Relaxed structures from a DFT study of Sb on Si's site in ZrSiO4 (I41/amd)

They can include metastable forms and reference structures, such as a clean host or a free molecule. Learned potentials proposed many of the starting structures, and made any amorphous part.

A periodic cell (O64SbSi15Zr16, charge -2, net moment 1 μB), relaxed in HSE06:
96
Lattice="6.6226 -6.6226 5.988 6.6226 6.6226 5.988 -6.6226 -6.6226 5.988" pbc="T T T"
O -1.207 -1.63 2.655
O 1.23 -1.628 2.712
Si -0.015 -1.666 3.756
O 1.369 1.01 3.777
Zr 3.332 1.6 3.833
O 3.46 -0.491 4.15
O 3.32 -2.902 4.183
O -0.003 -2.927 4.79
O -0.173 -0.556 4.928
Zr -0.022 -4.995 5.235
Si 3.309 -1.67 5.234
O 4.443 -5.085 5.562
O -4.524 -4.907 5.635
O -2.117 -4.988 5.672
O 2.058 -4.976 5.675
O 4.563 1.653 5.686
O 2.139 1.785 5.806
O 2.07 -1.641 6.278
O 4.489 -1.565 6.326
Zr 6.584 -1.629 6.626
Si 3.31 -4.979 6.718
O 6.147 -3.602 6.746
Zr -0.026 -1.691 6.739
Zr 6.629 5.092 6.73
Si -3.344 -4.957 6.762
Si 3.377 1.692 6.799
O 6.597 -6.144 7.045
O -0.004 -6.183 7.14
O 6.611 0.476 7.134
O -0.01 -3.764 7.156
O 6.632 2.912 7.17
O -3.296 -6.202 7.807
O 3.339 -6.181 7.804
O -3.182 -3.741 7.832
O 3.349 -3.739 7.765
O 3.338 0.456 7.848
O 3.413 2.901 7.872
Zr -3.302 -8.27 8.231
Zr 3.337 -8.253 8.23
Si 0.025 -4.98 8.238
Zr 3.321 -1.651 8.227
Si 6.617 1.68 8.22
Sb 7.132 -4.535 8.263
O -1.198 -8.244 8.593
O 1.25 -8.192 8.594
O 1.226 -1.682 8.635
O 7.832 -1.605 8.607
O -1.216 -1.661 8.652
O 5.388 -1.649 8.653
O -1.178 -4.987 9.326
O 1.255 -4.962 9.289
O 5.412 1.642 9.314
O 7.833 1.641 9.301
O 5.427 -5.061 9.422
Si 0.028 -8.212 9.65
Zr 3.442 -4.968 9.736
Si 0.012 -1.66 9.713
Si 6.625 -1.699 9.701
Zr 9.907 1.631 9.721
Zr 3.312 1.664 9.76
O 3.331 -9.481 10.149
O 3.321 -2.867 10.141
O 9.905 -2.894 10.148
O 9.91 -0.473 10.123
O 3.306 -7.062 10.165
O 3.29 -0.439 10.157
O 0.072 -9.456 10.638
O 0.004 -7.03 10.768
O 0.013 -2.863 10.795
O 6.649 -2.865 10.841
O 6.626 -0.461 10.776
O 0.012 -0.432 10.752
Zr -0.064 -11.554 11.185
Si 3.303 -8.28 11.23
Zr 0.042 -4.927 11.22
Si 3.308 -1.658 11.223
Si 9.935 -1.673 11.216
Zr 6.655 -5.051 11.252
O 2.1 -4.954 11.657
O 4.532 -4.967 11.704
O 2.077 -8.31 12.288
O 4.493 -8.301 12.333
O 2.1 -1.655 12.308
O 4.526 -1.665 12.288
O 8.737 -1.653 12.3
O 11.159 -1.659 12.277
Si 3.303 -4.962 12.739
Zr 6.632 -1.664 12.687
O 6.645 -6.202 13.17
O 6.623 -3.734 13.168
O 3.293 -6.19 13.8
O 3.293 -3.747 13.815
Zr 3.304 -8.295 14.216
Si 6.635 -4.961 14.216
O 5.394 -4.974 15.265
O 7.859 -4.96 15.273

A periodic cell (O64SbSi15Zr16, charge -3), relaxed in HSE06 with forces of up to 0.14 eV/Å left:
96
Lattice="6.6226 -6.6226 5.988 6.6226 6.6226 5.988 -6.6226 -6.6226 5.988" pbc="T T T"
O 1.244 -1.71 2.658
O -1.185 -1.627 2.652
Si 0.031 -1.7 3.74
Zr 3.237 1.63 3.732
O 3.316 -0.473 4.113
O 3.301 -2.907 4.155
O -0.01 -2.955 4.772
O 0.062 -0.528 4.855
Zr -0.005 -5.087 5.198
Si 3.3 -1.669 5.204
O -4.493 -4.96 5.615
O -2.083 -4.981 5.649
O 2.092 -5.024 5.615
O 4.506 -5.019 5.642
O 2.145 1.58 5.681
O 4.57 1.636 5.658
O 4.519 -1.66 6.26
O 2.094 -1.629 6.279
Si -3.307 -4.986 6.72
Si 3.293 -4.969 6.727
Zr -0.004 -1.678 6.703
Zr 6.604 -1.72 6.738
Si 3.359 1.649 6.729
Zr 6.655 4.931 6.677
O 6.734 -6.293 6.986
O 6.628 -3.771 7.025
O 0.034 -6.197 7.124
O 0.024 -3.783 7.128
O 6.646 0.413 7.122
O 6.609 2.854 7.172
O 3.163 -3.677 7.694
O -3.306 -6.222 7.761
O 3.224 -6.191 7.798
O -3.305 -3.774 7.795
O 3.327 0.448 7.82
O 3.337 2.879 7.795
Zr -3.292 -8.312 8.202
Zr 3.335 -8.252 8.243
Si 0.048 -4.983 8.227
Zr 3.315 -1.646 8.191
Si 6.62 1.606 8.204
Sb 5.987 -5.131 8.405
O -1.228 -8.27 8.645
O 7.769 -1.839 8.648
O -1.254 -1.717 8.636
O 1.19 -1.658 8.594
O 5.38 -1.536 8.556
O 1.231 -8.291 8.657
O -1.194 -5.002 9.275
O 1.258 -4.994 9.308
O 7.878 -4.95 9.347
O 5.401 1.617 9.282
O 7.829 1.577 9.291
Zr 3.57 -4.904 9.646
Si -0.004 -8.295 9.706
Si -0.013 -1.697 9.677
Zr 9.933 1.619 9.72
Zr 3.316 1.65 9.716
O 5.628 -3.555 9.795
Si 6.512 -1.999 9.758
O 3.322 -9.494 10.144
O 3.341 -7.058 10.136
O 3.179 -2.846 10.092
O 9.905 -0.479 10.126
O 9.956 -2.895 10.175
O 3.311 -0.429 10.159
O -0.01 -9.53 10.74
O 0.015 -0.473 10.724
O 0.005 -7.093 10.787
O 0.019 -2.9 10.77
O 6.477 -0.585 10.755
O 7.247 -2.784 11.077
Zr 0.025 -11.615 11.226
Si 3.316 -8.266 11.214
Zr 0.046 -5.007 11.186
Zr 6.661 -4.879 11.181
Si 3.319 -1.675 11.197
Si 9.953 -1.667 11.234
O 2.043 -4.954 11.717
O 4.516 -4.991 11.665
O 2.096 -8.281 12.288
O 4.52 -8.301 12.294
O 4.546 -1.759 12.257
O 2.125 -1.686 12.294
O 11.204 -1.663 12.269
O 8.835 -1.525 12.4
Si 3.293 -4.999 12.717
Zr 6.704 -1.673 12.707
O 6.607 -6.216 13.16
O 6.564 -3.744 13.221
O 3.296 -6.223 13.798
O 3.317 -3.793 13.819
Zr 3.246 -8.323 14.224
Si 6.605 -5.003 14.222
O 5.395 -5.026 15.307
O 7.849 -4.985 15.275

A periodic cell (O64SbSi15Zr16, charge -4, net moment 1 μB), relaxed in HSE06 with forces of up to 0.16 eV/Å left:
96
Lattice="6.6226 -6.6226 5.988 6.6226 6.6226 5.988 -6.6226 -6.6226 5.988" pbc="T T T"
O -1.266 -1.708 2.678
O 1.172 -1.601 2.674
Si -0.051 -1.686 3.754
Zr 3.325 1.779 3.778
O 3.276 -2.863 4.18
O 3.32 -0.442 4.182
O -0.01 -2.946 4.783
O -0.097 -0.526 4.878
Zr -0.04 -5.087 5.214
Si 3.297 -1.642 5.254
O -4.519 -5.022 5.623
O 4.454 -4.922 5.638
O -2.132 -4.995 5.654
O 2.045 -4.967 5.667
O 2.065 1.626 5.666
O 4.517 1.665 5.722
O 2.082 -1.663 6.318
O 4.51 -1.669 6.332
Si 3.269 -4.97 6.744
Zr -0.012 -1.66 6.72
Si 3.26 1.622 6.744
Zr 6.567 4.97 6.68
Si -3.361 -4.976 6.782
Zr 6.623 -1.765 6.755
O 6.426 -6.314 6.948
O 6.625 -3.76 7.033
O -0.026 -6.204 7.134
O -0.036 -3.782 7.144
O 6.552 0.419 7.137
O 6.587 2.853 7.185
O -3.117 -6.206 7.816
O 3.266 -6.22 7.768
O 3.24 -3.751 7.803
O -3.178 -3.676 7.752
O 3.29 0.4 7.82
O 3.268 2.836 7.833
Zr 3.278 -8.297 8.225
Si -0.015 -4.99 8.227
Si 6.586 1.609 8.223
Zr -3.336 -8.22 8.273
Zr 3.361 -1.706 8.261
Sb 7.435 -5.213 8.435
O -1.209 -1.673 8.605
O 1.237 -1.73 8.645
O 7.851 -1.498 8.575
O -1.237 -8.288 8.672
O 1.217 -8.261 8.666
O 5.455 -1.836 8.665
O -1.202 -5.021 9.327
O 1.195 -4.992 9.296
O 5.379 1.581 9.314
O 7.807 1.628 9.297
O 5.203 -4.83 9.423
Si -0.007 -8.289 9.725
O 7.608 -3.552 9.738
Si -0.003 -1.708 9.683
Zr 3.273 1.626 9.748
Zr 9.9 1.678 9.743
Zr 3.354 -4.983 9.779
Si 6.725 -2.004 9.757
O 3.288 -7.1 10.128
O 10.074 -2.76 10.118
O 3.335 -0.468 10.145
O 3.304 -9.525 10.155
O 3.236 -2.873 10.208
O 9.912 -0.374 10.199
O -0.013 -9.525 10.749
O -0.026 -0.477 10.707
O -0.016 -7.086 10.804
O -0.042 -2.908 10.783
O 6.739 -0.579 10.766
Zr 6.518 -4.879 11.087
O 6.016 -2.783 11.083
Si 3.307 -8.297 11.213
Zr -0.034 -5.011 11.227
Si 9.906 -1.617 11.231
Zr -0.056 -11.617 11.273
Si 3.271 -1.649 11.259
O 2.016 -4.978 11.707
O 4.452 -5.041 11.743
O 2.089 -8.289 12.268
O 4.509 -8.257 12.289
O 8.674 -1.735 12.276
O 11.093 -1.673 12.325
O 2.026 -1.617 12.297
O 4.403 -1.557 12.411
Zr 6.528 -1.691 12.721
Si 3.237 -4.96 12.768
O 6.61 -6.228 13.191
O 6.65 -3.735 13.245
O 3.26 -6.167 13.847
O 3.244 -3.724 13.82
Zr 3.284 -8.256 14.202
Si 6.607 -5 14.233
O 5.364 -4.979 15.294
O 7.822 -5.019 15.316

A periodic cell (O64SbSi15Zr16, charge -5), relaxed in HSE06 with forces of up to 0.17 eV/Å left:
96
Lattice="6.6226 -6.6226 5.988 6.6226 6.6226 5.988 -6.6226 -6.6226 5.988" pbc="T T T"
O 1.236 -1.682 2.637
O -1.209 -1.632 2.633
Zr 3.286 1.589 3.611
Si 0.008 -1.673 3.699
O 3.411 -0.565 4.02
O 3.347 -2.935 4.153
O -0.001 -2.915 4.747
O -0.071 -0.523 4.832
Zr 0.008 -5.002 5.199
Si 3.319 -1.679 5.176
O 2.166 1.194 5.26
O -4.478 -4.969 5.609
O -2.075 -4.977 5.555
O 2.096 -4.987 5.634
O 4.51 -4.979 5.622
O 4.421 1.743 5.719
O 2.084 -1.667 6.23
O 4.505 -1.623 6.286
Si -3.264 -4.966 6.691
Si 3.312 -4.97 6.714
Zr 6.61 -1.74 6.697
Zr -0.021 -1.618 6.697
Si 2.97 1.72 6.669
Zr 6.626 5.039 6.679
O 6.593 -6.234 6.978
O 6.633 -3.725 7.027
O 0.005 -6.196 7.115
O -0.019 -3.76 7.114
O 6.58 0.418 7.142
O 6.61 2.875 7.154
O -3.029 -3.67 7.641
O -3.021 -6.246 7.657
O 3.284 -3.715 7.733
O 3.306 -6.198 7.764
O 3.167 0.462 7.765
O 3.501 2.891 7.836
Zr -3.266 -8.288 8.173
Zr 3.336 -8.308 8.2
Si -0.002 -4.98 8.202
Zr 3.299 -1.631 8.176
Si 6.625 1.641 8.201
Sb 7.476 -4.989 8.52
O 1.218 -8.327 8.633
O -1.211 -8.115 8.642
O -1.221 -1.683 8.622
O 1.214 -1.696 8.59
O 5.39 -1.688 8.648
O 7.831 -1.663 8.628
O -1.204 -4.974 9.303
O 1.202 -4.964 9.264
O 5.423 1.603 9.283
O 7.848 1.627 9.273
O 5.248 -4.896 9.394
Si -0.006 -8.234 9.7
Zr 3.375 -4.968 9.729
Si 0.006 -1.687 9.673
Si 6.619 -1.687 9.712
Zr 10.02 1.633 9.688
Zr 3.309 1.672 9.664
O 3.337 -9.495 10.146
O 3.26 -7.091 10.106
O 9.93 -2.852 10.099
O 3.257 -2.842 10.107
O 3.306 -0.432 10.087
O 9.941 -0.442 10.126
O -0.062 -9.463 10.741
O 0.041 -0.468 10.712
O 0.026 -7.046 10.794
O -0.003 -2.883 10.764
O 6.62 -2.849 10.848
O 6.635 -0.449 10.754
Zr 6.613 -4.997 11.146
Zr -0.008 -11.605 11.208
Si 3.306 -8.272 11.2
Zr -0.136 -4.959 11.239
Si 9.939 -1.663 11.189
Si 3.307 -1.635 11.174
O 1.993 -4.974 11.671
O 4.431 -5.038 11.658
O 11.16 -1.654 12.249
O 4.529 -1.645 12.222
O 2.094 -8.299 12.274
O 4.523 -8.216 12.26
O 2.107 -1.628 12.26
O 8.74 -1.645 12.279
Si 3.228 -4.988 12.711
Zr 6.613 -1.769 12.731
O 8 -4.281 12.953
O 6.54 -6.217 13.166
O 5.91 -3.579 13.343
O 3.267 -6.209 13.79
O 3.22 -3.767 13.786
Si 6.733 -4.816 14.07
Zr 3.315 -8.313 14.195
O 5.452 -5.038 15.288
O 7.817 -4.897 15.345

A periodic cell (O64SbSi15Zr16, charge -3, net moment 2 μB), relaxed in HSE06:
96
Lattice="6.6226 -6.6226 5.988 6.6226 6.6226 5.988 -6.6226 -6.6226 5.988" pbc="T T T"
O -1.177 -1.617 2.639
O 1.253 -1.715 2.662
Si 0.033 -1.698 3.733
Zr 3.244 1.627 3.751
O 3.31 -0.477 4.12
O 3.313 -2.913 4.153
O -0.014 -2.949 4.77
O 0.053 -0.518 4.844
Zr -0.012 -5.095 5.185
Si 3.301 -1.679 5.204
O -2.078 -4.969 5.649
O 2.083 -4.995 5.634
O 4.504 -5.04 5.638
O -4.485 -4.909 5.612
O 2.156 1.586 5.703
O 4.578 1.638 5.673
O 2.097 -1.667 6.282
O 4.519 -1.651 6.262
Si -3.306 -4.976 6.721
Si 3.295 -4.98 6.724
Zr -0.014 -1.681 6.692
Zr 6.598 -1.742 6.739
Si 3.368 1.661 6.746
Zr 6.661 4.946 6.653
O 6.853 -6.317 6.907
O 6.567 -3.783 7.023
O -0.01 -6.205 7.109
O 0.002 -3.789 7.121
O 6.667 0.41 7.117
O 6.643 2.839 7.155
O 3.297 -3.719 7.748
O -3.308 -6.22 7.755
O 3.249 -6.181 7.8
O -3.299 -3.772 7.803
O 3.333 0.455 7.826
O 3.349 2.896 7.799
Zr -3.294 -8.31 8.203
Si -0.022 -4.995 8.205
Zr 3.328 -1.628 8.196
Si 6.636 1.603 8.201
Zr 3.339 -8.222 8.252
Sb 6.044 -5.181 8.441
O -1.229 -8.27 8.648
O 7.765 -1.861 8.644
O -1.257 -1.744 8.619
O 1.19 -1.69 8.574
O 5.377 -1.512 8.562
O 1.226 -8.284 8.654
O -1.239 -5 9.273
O 1.179 -5.033 9.284
O 5.413 1.624 9.274
O 7.84 1.573 9.294
O 7.91 -4.931 9.375
Si -0.005 -8.298 9.71
Zr 3.295 -4.844 9.748
O 5.635 -3.573 9.728
Si 6.504 -2.018 9.749
Si -0.015 -1.723 9.656
Zr 9.943 1.617 9.72
Zr 3.319 1.68 9.716
O 3.33 -9.487 10.14
O 3.304 -7.067 10.146
O 3.168 -2.754 10.088
O 9.896 -0.477 10.123
O 9.955 -2.892 10.186
O 3.312 -0.37 10.177
O -0.005 -9.531 10.743
O 6.485 -0.592 10.748
O 0 -0.49 10.679
O -0.001 -7.092 10.787
O 0.027 -2.921 10.756
O 7.221 -2.795 11.085
Zr 0.033 -11.636 11.23
Si 3.305 -8.269 11.219
Zr 0.019 -5.019 11.198
Zr 6.689 -4.868 11.224
Si 9.951 -1.659 11.237
Si 3.324 -1.616 11.209
O 2.089 -4.967 11.678
O 4.542 -5.008 11.656
O 2.088 -8.298 12.297
O 4.512 -8.301 12.294
O 2.136 -1.687 12.302
O 4.553 -1.734 12.261
O 11.206 -1.652 12.264
O 8.829 -1.516 12.398
Si 3.331 -5.009 12.716
Zr 6.7 -1.675 12.712
O 6.622 -6.22 13.164
O 6.566 -3.745 13.235
O 3.3 -6.229 13.794
O 3.327 -3.798 13.809
Zr 3.24 -8.331 14.226
Si 6.611 -5.009 14.231
O 5.394 -5.034 15.304
O 7.853 -4.985 15.28

A periodic cell (O64SbSi15Zr16, charge +1), relaxed in DD-RSH-CAM with forces of up to 0.13 eV/Å left:
96
Lattice="6.6226 -6.6226 5.988 6.6226 6.6226 5.988 -6.6226 -6.6226 5.988" pbc="T T T"
O -1.202 -1.618 2.661
O 1.203 -1.615 2.661
Si 0 -1.647 3.745
Zr 3.394 1.656 3.786
O 3.314 -2.858 4.164
O 3.332 -0.438 4.17
O 0.001 -2.862 4.81
O -0.001 -0.437 4.826
Zr 0.001 -4.968 5.241
Si 3.317 -1.651 5.239
O -4.531 -4.969 5.655
O -2.106 -4.966 5.668
O 2.106 -4.968 5.669
O 4.532 -4.967 5.656
O 2.123 1.656 5.732
O 4.544 1.656 5.681
O 2.11 -1.653 6.315
O 4.529 -1.637 6.31
Si -3.32 -4.968 6.735
Si 3.32 -4.968 6.735
Zr 0.001 -1.678 6.723
Zr 6.623 -1.574 6.693
Zr 6.622 4.885 6.693
Si 3.34 1.656 6.774
O 6.621 -6.265 6.961
O 6.625 -3.668 6.962
O 0 -6.172 7.142
O 0 -3.763 7.141
O 6.623 0.457 7.169
O 6.624 2.854 7.17
O -3.348 -6.17 7.818
O 3.351 -6.17 7.819
O -3.352 -3.765 7.818
O 3.351 -3.765 7.818
O 3.349 0.445 7.841
O 3.349 2.866 7.842
Zr -3.314 -8.274 8.235
Zr 3.315 -8.275 8.232
Si 0 -4.967 8.214
Sb 6.624 -4.967 8.234
Zr 3.315 -1.66 8.234
Si 6.623 1.655 8.253
O -1.21 -8.242 8.626
O 1.211 -8.242 8.627
O -1.211 -1.694 8.626
O 1.211 -1.694 8.626
O 5.42 -1.695 8.649
O 7.825 -1.694 8.649
O -1.198 -4.966 9.298
O 1.199 -4.967 9.298
O 5.419 1.655 9.326
O 7.827 1.655 9.326
O 5.324 -4.967 9.506
O 7.922 -4.973 9.506
Si 0 -8.251 9.694
Si 0 -1.684 9.694
Si 6.623 -1.665 9.732
Zr 3.333 1.655 9.745
Zr 9.913 1.655 9.746
Zr 3.229 -4.967 9.773
O 3.309 -9.481 10.152
O 3.293 -7.062 10.157
O 3.292 -2.874 10.158
O 9.953 -2.874 10.158
O 3.309 -0.454 10.152
O 9.938 -0.454 10.153
O 0 -9.468 10.736
O 0.001 -0.467 10.736
O 0 -7.046 10.787
O 0.001 -2.889 10.787
O 6.623 -2.877 10.811
O 6.622 -0.452 10.799
Zr 0 -11.59 11.092
Si 3.306 -8.273 11.228
Zr 0 -4.967 11.227
Si 3.306 -1.661 11.228
Si 9.94 -1.661 11.228
Zr 6.624 -4.968 11.363
O 2.079 -4.967 11.668
O 4.5 -4.968 11.72
O 2.094 -8.258 12.298
O 4.513 -8.276 12.304
O 2.095 -1.675 12.299
O 4.514 -1.66 12.303
O 8.732 -1.659 12.303
O 11.152 -1.676 12.298
Zr 6.624 -1.634 12.711
Si 3.284 -4.968 12.762
O 6.623 -6.182 13.165
O 6.623 -3.753 13.164
O 3.274 -6.178 13.83
O 3.274 -3.757 13.83
Zr 3.308 -8.283 14.223
Si 6.623 -4.967 14.222
O 5.409 -4.967 15.279
O 7.837 -4.967 15.279

A periodic cell (O64SbSi15Zr16, net moment 1 μB), relaxed in DD-RSH-CAM with forces of up to 0.21 eV/Å left:
96
Lattice="6.6226 -6.6226 5.988 6.6226 6.6226 5.988 -6.6226 -6.6226 5.988" pbc="T T T"
O 0.365 0.294 0.806
O -1.184 -1.614 2.624
O 1.224 -1.651 2.669
Si 0.006 -1.639 3.727
Zr 3.293 1.651 3.753
O 3.332 -2.87 4.178
O 3.326 -0.448 4.156
O -0.006 -2.849 4.803
O -0.035 -0.419 4.795
Zr 0.01 -4.963 5.236
Si 3.32 -1.652 5.237
O -4.462 -4.901 5.585
O -2.073 -4.967 5.671
O 2.123 -4.98 5.671
O 4.553 -5.007 5.678
O 4.521 1.644 5.661
O 2.108 1.657 5.707
O 2.103 -1.639 6.295
O 4.525 -1.648 6.317
Zr 6.646 4.885 6.636
Si -3.307 -4.963 6.721
Si 3.334 -4.967 6.747
Zr -0.004 -1.666 6.704
Zr 6.623 -1.682 6.722
Si 3.325 1.653 6.754
O 6.641 -3.767 7.023
O 0.007 -6.171 7.148
O 0.004 -3.765 7.138
O 6.615 0.418 7.171
O 6.624 2.826 7.151
O -3.348 -6.18 7.786
O 3.362 -6.157 7.849
O -3.334 -3.768 7.812
O 3.321 -3.748 7.804
O 3.337 0.446 7.827
O 3.343 2.868 7.819
Zr -3.316 -8.282 8.23
Zr 3.327 -8.27 8.231
Sb 6.391 -5.208 8.232
Si -0.019 -4.965 8.223
Zr 3.313 -1.665 8.23
Si 6.63 1.631 8.238
O -1.204 -8.259 8.634
O 1.218 -8.252 8.642
O -1.221 -1.732 8.599
O 1.205 -1.706 8.598
O 7.827 -1.686 8.65
O 5.415 -1.698 8.675
O -1.232 -4.981 9.29
O 1.178 -4.972 9.309
O 5.424 1.657 9.314
O 7.83 1.654 9.323
O 7.831 -4.951 9.44
Si 0.003 -8.271 9.707
O 5.267 -4.608 9.665
Si -0.009 -1.716 9.66
Si 6.633 -1.658 9.74
Zr 3.344 1.664 9.729
Zr 3.237 -4.949 9.823
Zr 9.929 1.645 9.759
O 3.342 -9.465 10.127
O 9.941 -0.462 10.149
O 3.309 -7.055 10.164
O 3.25 -2.851 10.151
O 9.934 -2.876 10.16
O 3.312 -0.441 10.156
O -0.028 -0.488 10.667
O 0.008 -9.487 10.755
O -0.005 -7.075 10.801
O 0.001 -2.91 10.764
O 6.629 -0.423 10.79
O 6.693 -2.812 10.877
Zr 0.054 -11.611 11.121
Si 3.311 -8.274 11.223
Zr -0.03 -5.002 11.224
Si 3.318 -1.654 11.225
Si 9.944 -1.662 11.227
Zr 6.607 -4.919 11.328
O 2.064 -4.972 11.685
O 4.485 -4.999 11.782
O 2.096 -8.284 12.289
O 4.511 -8.277 12.3
O 2.121 -1.724 12.298
O 4.531 -1.66 12.294
O 11.163 -1.664 12.285
O 8.753 -1.63 12.322
Zr 6.636 -1.629 12.719
Si 3.257 -4.981 12.79
O 6.621 -6.186 13.155
O 6.625 -3.753 13.171
O 3.241 -6.194 13.85
O 3.267 -3.768 13.852
Zr 3.299 -8.297 14.219
Si 6.618 -4.978 14.219
O 5.408 -4.974 15.282
O 7.843 -4.971 15.267

A periodic cell (O64SbSi15Zr16, charge -1), relaxed in DD-RSH-CAM with forces of up to 0.22 eV/Å left:
96
Lattice="6.6226 -6.6226 5.988 6.6226 6.6226 5.988 -6.6226 -6.6226 5.988" pbc="T T T"
O 1.187 -1.67 2.618
O -1.227 -1.631 2.675
Si 0.001 -1.633 3.721
Zr 3.34 1.7 3.871
O 3.275 -2.828 4.133
O 3.296 -0.424 4.18
O -0.003 -2.842 4.804
O 0.06 -0.423 4.802
Zr -0.014 -4.951 5.241
Si 3.312 -1.645 5.234
O 4.428 -4.837 5.562
O -4.544 -5.029 5.678
O -2.125 -4.964 5.676
O 2.057 -4.957 5.68
O 4.559 1.658 5.706
O 2.145 1.577 5.84
O 2.118 -1.658 6.315
O 4.528 -1.661 6.299
Zr 6.578 4.938 6.61
O 6.106 -6.331 6.712
Si 3.302 -4.952 6.72
Zr 0.01 -1.653 6.699
Zr 6.623 -1.733 6.733
Si -3.335 -4.969 6.758
Si 3.382 1.633 6.823
O 6.621 -3.796 7.045
O -0.01 -3.759 7.142
O 6.608 2.83 7.142
O -0.017 -6.164 7.159
O 6.631 0.414 7.177
O 3.341 -6.182 7.771
O 3.341 -3.766 7.818
O -3.337 -3.741 7.805
O -3.296 -6.155 7.862
O 3.41 0.422 7.882
O 3.355 2.853 7.878
Zr -3.334 -8.257 8.233
Zr 3.315 -8.279 8.229
Sb 6.979 -5.321 8.234
Si 0.018 -4.955 8.238
Zr 3.332 -1.678 8.232
Si 6.611 1.638 8.231
O 1.206 -8.257 8.644
O 1.234 -1.753 8.587
O -1.197 -1.701 8.59
O 5.421 -1.685 8.649
O -1.217 -8.256 8.654
O 7.837 -1.685 8.696
O -1.176 -4.952 9.325
O 1.244 -4.976 9.29
O 5.415 1.665 9.326
O 7.82 1.672 9.309
O 5.455 -4.966 9.424
Si 0.022 -1.727 9.645
Si -0.002 -8.271 9.719
Zr 3.389 -4.969 9.733
Si 6.608 -1.646 9.748
Zr 9.897 1.681 9.725
O 7.986 -4.449 9.759
Zr 3.308 1.646 9.769
O 3.301 -7.068 10.144
O 10.033 -2.822 10.145
O 3.288 -9.486 10.171
O 3.317 -2.871 10.168
O 3.314 -0.463 10.152
O 9.938 -0.42 10.172
O 0.076 -0.49 10.628
O -0.006 -9.489 10.765
O 0.008 -7.077 10.808
O -0.002 -2.903 10.762
O 6.612 -0.401 10.788
O 6.492 -2.771 10.905
Zr -0.083 -11.632 11.153
Si 3.302 -8.269 11.228
Zr 0.034 -5 11.226
Si 3.3 -1.657 11.234
Si 9.921 -1.642 11.228
Zr 6.665 -4.885 11.306
O 2.11 -4.975 11.647
O 4.521 -4.961 11.689
O 2.101 -8.268 12.312
O 4.519 -8.256 12.284
O 11.101 -1.755 12.311
O 8.698 -1.659 12.284
O 2.079 -1.64 12.287
O 4.484 -1.619 12.334
Si 3.305 -4.966 12.736
Zr 6.598 -1.618 12.733
O 6.626 -6.189 13.161
O 6.627 -3.744 13.178
O 3.29 -6.173 13.812
O 3.289 -3.752 13.802
Zr 3.313 -8.282 14.227
Si 6.633 -4.977 14.22
O 5.402 -4.971 15.265
O 7.842 -4.971 15.283

A periodic cell (O64SbSi15Zr16, charge -2, net moment 1 μB), relaxed in DD-RSH-CAM:
96
Lattice="6.6226 -6.6226 5.988 6.6226 6.6226 5.988 -6.6226 -6.6226 5.988" pbc="T T T"
O -1.204 -1.633 2.665
O 1.217 -1.62 2.709
Si -0.014 -1.669 3.757
O 1.367 1.082 3.788
Zr 3.338 1.603 3.855
O 3.312 -2.89 4.177
O 3.433 -0.491 4.159
O -0.005 -2.922 4.79
O -0.131 -0.563 4.928
Zr -0.024 -4.999 5.236
Si 3.306 -1.673 5.235
O 4.431 -5.066 5.559
O -4.515 -4.922 5.626
O -2.125 -4.985 5.676
O 2.062 -4.978 5.676
O 4.561 1.653 5.694
O 2.152 1.762 5.829
O 2.084 -1.655 6.289
O 4.485 -1.574 6.317
Zr 6.584 -1.626 6.61
Si 3.308 -4.982 6.718
O 6.168 -3.599 6.711
Zr -0.02 -1.694 6.741
Zr 6.623 5.094 6.728
Si -3.351 -4.956 6.765
Si 3.385 1.685 6.812
O 6.572 -6.143 7.034
O -0.005 -6.174 7.136
O 6.614 0.483 7.135
O -0.01 -3.77 7.156
O 6.632 2.903 7.175
O -3.298 -6.191 7.811
O 3.338 -6.18 7.798
O 3.353 -3.753 7.768
O -3.201 -3.74 7.826
O 3.358 0.457 7.858
O 3.418 2.889 7.878
Zr -3.306 -8.263 8.23
Zr 3.336 -8.256 8.23
Si 0.023 -4.979 8.236
Sb 7.105 -4.546 8.243
Zr 3.33 -1.657 8.231
Si 6.618 1.678 8.222
O -1.195 -8.227 8.588
O 1.239 -8.183 8.584
O -1.205 -1.668 8.647
O 1.22 -1.681 8.637
O 5.399 -1.655 8.65
O 7.836 -1.607 8.614
O -1.171 -4.984 9.324
O 1.244 -4.963 9.286
O 5.422 1.643 9.319
O 7.826 1.642 9.303
O 5.43 -5.07 9.443
Si 0.026 -8.205 9.639
Zr 3.448 -4.974 9.74
Si 0.011 -1.663 9.711
Si 6.63 -1.705 9.696
Zr 9.904 1.633 9.722
Zr 3.313 1.66 9.764
O 3.323 -2.864 10.145
O 9.92 -0.478 10.128
O 3.327 -9.477 10.154
O 3.304 -7.072 10.162
O 9.915 -2.887 10.155
O 3.297 -0.452 10.157
O 0.07 -9.444 10.616
O 0.005 -0.443 10.749
O 0.004 -7.032 10.761
O 0.012 -2.857 10.793
O 6.654 -2.863 10.838
O 6.624 -0.473 10.774
Zr -0.068 -11.552 11.173
Si 3.305 -8.28 11.229
Zr 0.049 -4.921 11.221
Si 3.308 -1.661 11.223
Si 9.937 -1.672 11.218
Zr 6.655 -5.055 11.266
O 2.107 -4.957 11.66
O 4.522 -4.971 11.713
O 2.086 -8.301 12.285
O 4.491 -8.291 12.325
O 4.516 -1.667 12.288
O 8.743 -1.656 12.295
O 11.149 -1.664 12.282
O 2.106 -1.649 12.305
Si 3.299 -4.962 12.743
Zr 6.632 -1.664 12.681
O 6.635 -6.191 13.168
O 6.621 -3.745 13.167
O 3.29 -6.179 13.806
O 3.289 -3.752 13.815
Zr 3.305 -8.294 14.217
Si 6.634 -4.961 14.216
O 5.403 -4.972 15.265
O 7.848 -4.968 15.271
